BeCdSeTe (space group I212121); LDA; formation energy: -0.47 eV per atom
Ni2CuPb (space group I4/mmm); PBEsol; elastic Debye temperature: 254.9 K
AuYTe2 (space group R3m); r²SCAN+D3(BJ); formation energy: -0.83 eV per atom
Li2GeF6 (space group P-31m); optB86b-vdW; formation energy: -2.83 eV per atom
PtCo2Pd (space group P4mm); WC; magnetic moment: 1.02 μB per atom
Ti3Cu (space group P4/mmm); PBEsol; volume: 15.2 Å³ per atom; vs experimental value: volume = 15.53 Å³/atom (diffraction)
S (space group Cmcm), at 6 GPa; r²SCAN+D3(BJ); lowest optical phonon at the zone centre (negative if imaginary): 97.38 cm⁻¹
Nb2VAu2 (space group I4/mmm); r2SCAN; resistivity from phonons at 300 K (in the basal plane): 39.77 μΩ cm; resistivity from phonons at 300 K (along c): 61.54 μΩ cm; electron-phonon coupling constant λ: 0.677; electrons' mean free path at 300 K: 2.917 nm
Ba2LaNbO6 (space group C2/m); r2SCAN; mean electronic relative permittivity: 4.489; long-wavelength refractive index (mean over directions): 2.119
MgSm3Y2 (space group P4/mmm); SevenNet-l3i5 (machine-learned potential) (remark: without LO-TO splitting); highest zone-center phonon: 167 cm⁻¹
Cd2Zn5Te7 (space group R3m); r²SCAN+D3(BJ)-ATM; electron effective mass: 0.11 electron masses
Rh2Cd3In (space group Fmmm); HSE06; calculated band gap: 0.00 eV